Simulation summary

With PBE0@PBE, we obtain for an ultrathin sheet of SnSSe (space group C2/m, monoclinic) (3L) a theoretical band gap of 2.3 eV. In experiments on SnSSe (alloy, P-3m1), the band gap is 1.59 eV (nanostructure, diffuse reflectance).